First-principles data

| crystal | space group | case | functional | remark | volume [Å³/atom] | experiment |
|---|---|---|---|---|---|---|
| rhombohedral GaNiRu2Zr4 | R-3m | - | PET-MAD-S 1.6 (machine-learned potential) | - | 17.5 | - |
| trigonal As2F2O6Zr | P-3m1 | - | r2SCAN+D3(BJ) | - | 14.6 | - |
| orthorhombic MgMn3SeTe3 | Amm2 | - | PBEsol | not the ground state | 29.6 | - |
| Mo2RuNiSi2 | P-4m2 | - | MACE-MPA-0 (machine-learned potential) | - | 15.5 | - |
| rhombohedral Ag2HfO6W | R3 | - | TPSS | - | 13.8 | - |
| tetragonal CCoLa2Ni | P4/mmm | - | HSE06 | - | 19.6 | - |
| orthorhombic BiLa2SbY | Pmc21 | - | PBEsol | - | 31.1 | - |
| La2GaAl4Si | Amm2 | - | PBEsol | - | 20.8 | - |
| monoclinic MoSe6TiZr | Cm | - | rev-vdW-DF2 | - | 21.8 | - |
| tetragonal Cl2CuMg2O2 | I4/mmm | - | PBEsol | - | 14.7 | - |
| orthorhombic AgZn5 | Cmmm | -0.75% uniaxial strain along [010] | r2SCAN | - | 14.6 | - |
| rhombohedral Co6Ta7 | R-3m | -1% biaxial strain in the (0001) plane | EAM (force field) | - | 14.4 | - |
| tetragonal Mo5Ti3 | P4/mmm | -1.2% biaxial strain in the (110) plane | HSE06 | - | 15.4 | - |
| Cu2GaBSe4 | Ama2 | - | PBEsol | - | 19.1 | - |
| Cs5AgO2Te | P4/mmm | - | r2SCAN | - | 39.5 | - |
| 27H-CSi | - | +1% uniaxial strain along [11-20] | r2SCAN+D4 | - | 10.3 | unstrained CSi (R3m): volume = 10.35 Å³/atom (diffraction) |
| AsCl5 | C2/m | at 0.5 GPa | rev-vdW-DF2 | - | 25.5 | - |
| MgSnCl6 | P312 | - | WC | - | 22.8 | - |
| rhombohedral Au2InSn | R3m | - | r2SCAN | - | 23.1 | - |
| L12 Pt3Ti | Pm-3m | +1% uniaxial strain along [001] | TPSS | - | 15.2 | unstrained Pt3Ti (Pm-3m): volume = 14.80 Å³/atom (diffraction) |
| tetragonal AsCsMg4N2 | P4/mmm | - | PBEsol | - | 19.9 | - |
| rhombohedral PrRbSe2 | R-3m | at 1 GPa | PBEsol | - | 30.7 | PrRbSe2 (R-3m) at ambient pressure: volume = 32.34 Å³/atom (153 K, diffraction) |
| AuAgC4P4 | P2/c | - | PBEsol | - | 22.9 | - |
| trigonal Pb3S6Se2Zn5 | P3m1 | - | PBEsol | - | 24.3 | - |
| orthorhombic Mo7Ti | Cmmm | -2% biaxial strain in the (100) plane | r2SCAN | - | 15.3 | - |
| orthorhombic CS2 | Cmce | at 1 GPa | HSE06+D3 | - | 25.0 | - |
| trigonal Hf3N6Ta2V | P3m1 | - | SevenNet-l3i5 (machine-learned potential) | - | 10.9 | - |
| hexagonal BaCaHN | P63mc | +2.4% uniaxial strain along [0001] | HSE06 | - | 19.6 | - |
| monoclinic Ir3Si4 | C2/m | - | SevenNet-l3i5 (machine-learned potential) | - | 15.5 | - |
| monoclinic Sc3Si4Zn2 | C2/m | - | r2SCAN | - | 16.8 | - |
| WN | Pnma | - | rSCAN | - | 10.1 | WN (P-6m2): volume = 10.23 Å³/atom (diffraction) |
| orthorhombic NiSi | Pmmn | - | PET-OMat-S (machine-learned potential) | - | 11.6 | NiSi (Pnma): volume = 12.15 Å³/atom (diffraction) |